Simulation summary

When ordered Sn0.5Si0.5O2 (I4_1/amd) is calculated with HSEsol, the theoretical largest gap near E_F is 3.545 eV and the theoretical gap between the highest occupied and lowest unoccupied levels is 3.545 eV.

We ran PBE+D3 on a substitutional Cd impurity at the Ga site (site 1 of 2) in defect chalcopyrite zinc thiogallate (1/10 substitution) and found that its theoretical largest gap near E_F is 2.339 eV and its theoretical gap between the highest occupied and lowest unoccupied levels is 0.000 eV.

We ran PBEsol on a neutral Li vacancy (site 2 of 2) in Li3CrO4 (lithium chromate(V)) (Pmn2_1) (32 atoms per supercell) and found that its theoretical largest gap near E_F is 2.697 eV and its theoretical gap between the highest occupied and lowest unoccupied levels is 0.000 eV.

We ran GFN1-xTB (tight binding) on a neutral Sn-on-Si antisite (site 4 of 5) in SnSi5C6 (P3m1) (48-atom cell) and found that its theoretical largest gap near E_F is 1.696 eV and its theoretical gap between the highest occupied and lowest unoccupied levels is 1.696 eV.

When a substitutional Cd impurity at the Al site in AlAs (aluminum arsenide) (1/27 substitution) is calculated with WC, the theoretical largest gap near E_F is 1.262 eV and the theoretical gap between the highest occupied and lowest unoccupied levels is 0.000 eV. Experimentally, undoped AlAs (cubic, F-43m) has a band gap of 2.16 eV (indirect).

We ran PBE on BaSrTi2O6 (BST50) (R3m) and found that its theoretical largest gap near E_F is 2.113 eV and its theoretical gap between the highest occupied and lowest unoccupied levels is 2.113 eV. In experiments on Ba0.5Sr0.5TiO3 (alloy, Pm-3m), the optical gap is 3.05 eV (film, spin-coated at 5500 rpm on Si, annealed at 850 C, Tauc plot from reflectance).

We ran HSE03 on a substitutional Sb impurity at the As site in ordered GaAs0.25P0.75 (P-43m) (1/4 substitution) and found that its theoretical largest gap near E_F is 1.549 eV and its theoretical gap between the highest occupied and lowest unoccupied levels is 1.549 eV. In the lab, GaAs0.25P0.75 (alloy, F-43m) shows a band gap of 2.12 eV (300 K, indirect, single-crystal epitaxial film, optical measurement).

We ran vdW-DF-cx on a substitutional Sr impurity at the K site in rhombohedral perovskite potassium niobate (25% Sr doping) and found that its theoretical largest gap near E_F is 1.599 eV and its theoretical gap between the highest occupied and lowest unoccupied levels is 0.000 eV.

We ran r²SCAN on Y2TaNbO8 (P2) and found that its theoretical largest gap near E_F is 3.962 eV and its theoretical gap between the highest occupied and lowest unoccupied levels is 3.962 eV.

We ran HSE06 on BiTeCl (bismuth tellurochloride) (P6_3mc) (+1.6% biaxial strain in the (0001) plane, indexed on the ordered cell) and found that its theoretical largest gap near E_F is 1.588 eV and its theoretical gap between the highest occupied and lowest unoccupied levels is 1.588 eV. In experiments on BiTeCl (P63mc), the band gap is 0.77 eV (an absorption edge that doping may raise slightly, at 5 K, by infrared transmission, on thin flakes).

When a substitutional S impurity at the As site (site 1 of 2) in Al3AsP2 (P1) (1/4 substitution) is calculated with PBE, the theoretical largest gap near E_F is 1.357 eV and the theoretical gap between the highest occupied and lowest unoccupied levels is 0.000 eV.

We ran r²SCAN on GeSi11 (P3m1) and found that its theoretical largest gap near E_F is 0.520 eV and its theoretical gap between the highest occupied and lowest unoccupied levels is 0.520 eV.

When a substitutional Te impurity at the Br site in BrGaS (Pmmn) (1/8 substitution) is calculated with PBE+D3(BJ), the theoretical largest gap near E_F is 0.419 eV and the theoretical gap between the highest occupied and lowest unoccupied levels is 0.316 eV.

When Ca4OPSb (I4mm) is calculated with HSE06@PBE, the theoretical largest gap near E_F is 1.966 eV and the theoretical gap between the highest occupied and lowest unoccupied levels is 1.966 eV.

When Ga substituting for Si (next to 3 Ge and 1 Si) in GeSi2 (P3m1) (1 in 16) is calculated with LDA, the theoretical largest gap near E_F is 0.262 eV and the theoretical gap between the highest occupied and lowest unoccupied levels is 0.000 eV.

We ran r²SCAN+rVV10 on a neutral Cr vacancy in CrFeO3 (R-3) (40 atoms per supercell) and found that its theoretical largest gap near E_F is 0.471 eV and its theoretical gap between the highest occupied and lowest unoccupied levels is 0.245 eV. In the lab, undoped CrFeO3 (alloy, R-3c) shows a band gap of 1.67 eV (diffuse reflectance at room temperature).